DFT results

[HSE06] monoclinic SnGe2Si4 (space group Cm), Bi dopant on a Sn site (next to 4 Si), 1 in 6: calculated widest band gap in the vicinity of the Fermi level = 0.316 eV, calculated highest occupied to lowest unoccupied eigenvalue gap = 0.000 eV
[LDA] trigonal Mn2GeI6 (space group P-31m), neutral interstitial Cu atom, 27-atom cell (remark: not the ground state): total spin magnetic moment of the cell = 29 Bohr magnetons, largest local magnetic moment (spin contribution) = 4.186 Bohr magnetons
[HSE06] ZrRuIn, slab cut parallel to the (010) plane, about 12 Å thick ({001} on the underlying tetragonal axes), with Zn for the outermost In: D(E) averaged from about 0.2 eV below to about 0.2 eV above EF = 0.567 states/eV per atom
[PBEsol] Ca2Rh3PtSn4 (space group P-4m2), neutral Ca vacancy, 30-atom cell: D(E) averaged from about 0.4 eV below to about 0.4 eV above EF = 0.520 states/eV per atom
[PBEsol] cubic K3NaNb4O12 (space group Im-3m) (remark: doubtful: the cell and its end members may not have kept one structure): excess enthalpy over a mechanical mixture of Pm-3m KNbO3 and Pm-3m NaNbO3 = 0.760 meV per atom
[LDA] Pd8Ag, slab cut parallel to the (100) plane, about 8 Å thick ({110} on the underlying cubic axes), with Co for the outermost Pd: magnetization M = 0.85 μB/atom
[PBEsol] orthorhombic GaAl3Sb2As2 (space group Amm2) (remark: doubtful): CBM effective mass = 0.07 m_e
[r2SCAN] triclinic Ca3MgPd8 (space group P1): D(E) averaged from about 0.4 eV below to about 0.4 eV above EF = 0.492 states/eV per atom
[PBEsol] trigonal SrLaPt2P2(11-20) (space group P-3m1), 4.1 Å film: work function = 3.62 eV
[LDA] Ta2Ni3Al (space group P63/mmc): calculated bandgap energy = 0.00 eV
[rVV10] tetragonal MnFeS2 (space group P-4m2), two-dimensional structure, 1 layer (remark: doubtful): spin polarization near the Fermi level = 56.20 %, largest local magnetic moment (spin contribution) = 2.889 Bohr magnetons
[mBEEF] Fe2CoPt3, slab cut parallel to the (010) plane, about 11 Å thick ({110} on the underlying tetragonal axes), with Ru for the outermost Fe: D(E) averaged from about 0.2 eV below to about 0.2 eV above EF = 0.676 states/eV per atom, spin polarization near the Fermi level = -29.65 %, largest local magnetic moment (spin contribution) = 3.300 Bohr magnetons
[r2SCAN+D3(BJ)-ATM] ScHf3Ir12 (space group P4/mmm), neutral Ir vacancy (site 4 of 5), 32-atom cell, from the pure elements (remark: doubtful): defect formation enthalpy ΔHf = 2.47 eV
[HISS+SOC] wolframite-type GaTaO4(010) (space group P2/c), 5.6 Å film (remark: doubtful: the cells may differ in a second way, such as a distortion that only some of them made, so their differences needn't come from the stated change): calculated bandgap energy = 6.25 eV [experiment: bulk GaTaO4 (P2/c): band gap = 4.61 eV (powder, diffuse reflectance)]
[PBEsol+D3(BJ)] SnAu (space group Pm-3m), (110) surface, 14.8 Å film (remark: doubtful: it includes the strain energy of another functional's geometry): surface energy per unit area = 1.17 J/m^2
[BEEF-vdW] tetragonal LaGaAl3(100) (space group I4mm), 6.4 Å film (remark: doubtful: it includes the strain energy of another functional's geometry): surface energy per unit area = 0.98 J/m^2